According to MACE-MPA-0 (machine-learned potential), RhCu in Cmmm has a lowest Γ-point phonon frequency excluding acoustic modes (imaginary reported as negative) of -87.55 1/cm.

According to PBEsol, MgCu2 in Fd-3m (-2.25% biaxial strain in the (111) plane) has an electronic density of states near the Fermi level (within about 0.2 eV) of 0.401 states/eV per atom, an energy relative to the unstrained structure of 9.741 meV per atom and an avg. in-plane stress (+ = tension) of -5.114 GPa.

At the PBEsol level, orthorhombic Ga (gallium) in Cmce (+3.6% isotropic strain within the (100) plane) (remark: without LO-TO splitting) shows a highest Γ-point phonon frequency of 231 1/cm. In experiments on unstrained Ga (Cmce), the highest zone-centre phonon is 246 cm⁻¹ (Raman scattering).

According to revTPSS, rhombohedral SbFeO3 in R3c (+0.5% isotropic strain within the (0001) plane) has a maximum site-projected spin moment of 3.764 μ_B.